## WIr2In intermetallic (P4/mmm), (1 1 0) facet, 4.0 Å slab
HSE06 hybrid DFT results
computed band gap: 0.00 eV

## tantalum vanadium nitride TaV2N (C2/m), (0 0 1) facet, 11.3 Å slab
r2SCAN meta-GGA results
remark: doubtful
computed band gap: 0.00 eV

## orthorhombic PbCl2(1 1 0) surface, 3.6 Å slab
HSE06 hybrid DFT results
computed band gap: 4.36 eV
measured: bulk PbCl2 (orthorhombic, Pnma): band gap = 4.86 eV (5 K, from n=1 and n=2 excitons, assumed hydrogenic, exciton series)

## SrMgAgSn2 intermetallic (I-4m2)
r2SCAN meta-GGA results
computed band gap: 0.00 eV

## niobium chromium selenide NbCr2Se6 (C2/m), nanosheet, 1L
rVV10 results
computed band gap: 0.00 eV

## Nb8Ni3Pt intermetallic (C2/m)
optPBE-vdW results
computed band gap: 0.00 eV

## CaTa2Ru3 intermetallic (P4/mmm)
HSE12s results
computed band gap: 0.00 eV

## ordered NaTaSe0.5S1.5(11-20) surface (P3m1), 8.5 Å slab
HLE17 results
computed band gap: 0.00 eV

## calcium magnesium germanide CaMgGe (Pnma)
HSE03+SOC results
computed band gap: 0.15 eV

## WSSe (Pm)
rVV10 results
computed band gap: 0.90 eV
measured: WSSe (P3m1): optical gap = 1.89 eV (film, 1 layer, 4 K, reflectance contrast and photoluminescence)

## manganese mercury telluride MnHgTe2 (R-3m), (11-20) facet, 3.8 Å slab
HSE06 hybrid DFT results
computed band gap: 1.60 eV

## strontium platinum antimonide SrPtSb (P-6m2)
HSE06 hybrid DFT results
computed band gap: 0.00 eV

## ordered Mg0.2Cd0.2Zn0.6Te (R3m)
DFT (PBEsol) results
computed band gap: 0.92 eV

## HfZr2TiO8 (Imm2), (010) surface, 10.1 Å film
HSE06 hybrid DFT results
remark: doubtful: a label or description may not fit the structure that was computed
computed band gap: 3.76 eV

## Fe3PtNi2 intermetallic, (110) slab, approximately 7 Å thick, indexed in the ordered unit cell, with Mn on the outermost Fe sites
HISS results
computed band gap: 0.00 eV

## CuSbSe(0 1 0) surface (Pnma), 6.1 Å slab
TASK results
computed band gap: 0.83 eV

## MgPd6Ga8 intermetallic, (10-11) slab, approximately 12 Å thick, indexed in the ordered unit cell, with Al on the outermost Ga sites
HSEsol results
computed band gap: 0.00 eV

## MnAu2Sn6 intermetallic (Immm), (0 0 1) facet, 7.1 Å slab
optB88-vdW results
computed band gap: 0.00 eV

## nickel copper telluride NiCuTe (F-43m), (1 1 0) facet, 6.1 Å slab
HSE06 hybrid DFT results
computed band gap: 0.00 eV

## aluminum carbide Al2C (P-3m1), (11-20) facet, 6.2 Å slab
MVS results
computed band gap: 0.00 eV

## Fe4Pt4Ni intermetallic (I4/mmm), (1 0 0) facet, 16.1 Å slab
HSE06 hybrid DFT results
computed band gap: 0.00 eV

## Ti2Sn intermetallic (I4/mmm)
r2SCAN meta-GGA results
computed band gap: 0.00 eV

## potassium copper vanadium selenide K2CuVSe4 (Fddd), (1 0 0) facet, 5.5 Å slab
HSE06 hybrid DFT results
computed band gap: 1.05 eV

## RhSb2 (P21/c), (001) surface, 9.0 Å film
r2SCAN meta-GGA results
computed band gap: 0.00 eV